At the PBE+D3(BJ) level, WMoS2Se2 [No. 187] ((0001) in-plane biaxial strain of +3%) shows a lattice parameter along the a axis of 3.311 angstrom, a unit-cell edge length c of 12.29 angstrom, a mass per unit volume of 7.146 g cm⁻³, an average nearest-neighbor distance of 2.490 angstrom, a minimum first-shell coordination distance d_min of Mo of 2.439 angstrom and a d_max from Mo to its first coordination shell of 2.439 angstrom.

In the lab, Sb2Te3 (R-3m) shows a volume of 31.97 Å³/atom (302 K, diffraction). At the PBE+D3(BJ) level, Sb2Te3 [Pnma] shows a V/N of 31.6 Å³ per atom.